According to vdW-DF3-opt2, roquesite (copper indium sulfide) has a unit cell dimension a of 5.534 angstrom and a c of 11.156 angstrom. In experiments on it, a = 5.517, c = 11.05 Å (tetragonal).
According to r2SCAN+U, MgFe2O4 (Imma) has a unit cell dimension a of 5.928 angstrom, a b-axis length of 5.930 angstrom and a c of 8.367 angstrom.
At the r2SCAN level, antifluorite lithium telluride (Fm-3m, #225) shows a unit cell dimension a of 6.525 angstrom. Experimentally, it has a = 6.517 Å.
According to B3LYP, HoRh2 (Fd-3m) has a unit cell dimension a of 7.547 angstrom. Experiment gives it a = 7.426 Å (C15 Cu2Mg type).
At the r2SCAN level, Na3WO4Cl (P4/nmm, #129) shows a unit cell dimension a of 7.487 angstrom and a c of 5.325 angstrom. Experimentally, Na3WO4Cl (P4/nmm) has a = 7.518, c = 5.36 Å (293 K, diffraction).
According to PBEsol, chalcopyrite copper gallium telluride has a unit cell dimension a of 5.984 angstrom and a c of 11.953 angstrom. Experiment gives CuGaTe2 (I-42d) a = 5.99 Å (chalcopyrite, X-ray diffraction).
According to RPBE, triclinic ruthenium tetraphosphide has a unit cell dimension a of 4.770 angstrom, a b-axis length of 7.241 angstrom, a c of 7.618 angstrom, an angle between the b and c axes of 111.19 °, an angle between the a and c axes of 90.37 ° and a unit-cell parameter γ of 100.43 °. Measurements on RuP4 (P-1) find a = 4.713 Å (diffraction, on the paper's own axes).
According to revPBE+D3, Rb2Cu2TiS4 (P42/mcm, #132) has a unit cell dimension a of 5.504 angstrom and a c of 13.102 angstrom. Measurements on Rb2Cu2TiS4 (P42/mcm) find a = 5.605, c = 13.154 Å (153 K, X-ray diffraction).